Ru$_{2}$Nb (Fd$\bar{3}$m) was studied in PET-OMat-S (machine-learned potential), where its lowest zone-center optical phonon frequency (negative if imaginary) equals -73.66 cm^-1.
L12 Pt3Ga (Pm-3m) was studied in PBEsol, where its lowest zone-center optical phonon frequency (negative if imaginary) equals 94.49 cm^-1.
GeSiN2O (P21) was studied in GW (G₀W₀@PBE), where its calculated band gap equals 5.72 eV.
Within LDA, NiCuCoTi (P4mm) (same cell size and shape as TiCoCuAl) is found to have a magnetic moment per atom of 0.33 μB/atom.
Within LDA, InBAs$_{2}$ (P$\bar{4}$m2) ((001) in-plane biaxial strain of +1.5%) is found to have a lowest zone-center optical phonon frequency (negative if imaginary) of 77.38 cm^-1.
CuAl$_{5}$Ir (P$\bar{6}$m2) was studied in PBEsol, where its mean density of states in a window of roughly ±0.4 eV centred on E$_{F}$ equals 0.405 states/eV per atom.
calcite-type MnCO3 (-3% biaxial strain in the (0001) plane) was studied in PBE+U, where its magnetic moment per atom equals 0.00 μB/atom.
AlIn$_{2}$PSb$_{2}$ (Cm) ((001) in-plane biaxial strain of +0.8%) was studied in optB88-vdW, where its volume equals 31.0 Å³ per atom.
Sn3GeSi2N8 (Pm) (-3.6% biaxial strain in the (001) plane) was studied in PET-MAD-S 1.6 (machine-learned potential), where its volume equals 12.8 Å³ per atom.
In the lab, LuCu2In (Fm-3m) at ambient pressure shows a volume of 17.24 Å³/atom (diffraction). Within PET-MAD-S 1.6 (machine-learned potential), Heusler LuCu2In (Fm-3m) (at 15 GPa) is found to have a volume of 15.2 Å³ per atom.
Within PBE, HfGe$_{2}$SiO$_{8}$ (Cmmm) is found to have a conduction-band effective mass of 0.34 mₑ.
Within PET-OMat-S (machine-learned potential), VTiO$_{4}$ (P$\bar{4}$2$_{1}$m) (+1% [110] uniaxial strain) is found to have an energy difference ΔE with respect to the unstrained lattice of 1.194 meV per atom and a stress along the uniaxial loading direction (positive for tension) of 3.615 GPa.
LiBPbO4 (I-4) was studied in HSEsol, where its calculated direct band gap equals 3.175 eV.
Zr$_{4}$HfO$_{10}$ (I4/m) ((001) in-plane biaxial strain of -0.75%) was studied in PET-OMat-S+D3(BJ) (machine-learned potential), where its volume equals 10.8 Å³ per atom.
AgSbS$_{2}$ (Pmmm) was studied in PBE, where its mean density of states in a window of roughly ±0.2 eV centred on E$_{F}$ equals 0.522 states/eV per atom and its mean magnitude of the group velocity on the Fermi surface equals 5.402 10⁵ m/s.
Experiment gives unstrained CaF2 (fluorite, Fm-3m) a highest zone-centre phonon of 320 cm⁻¹ (Raman spectroscopy). Within PBE, CaF$_{2}$ (Fm$\bar{3}$m) (ε = +1.5% along [110], all other strain components zero) (remark: without LO-TO splitting) is found to have a highest Γ-point phonon frequency of 311 cm^-1.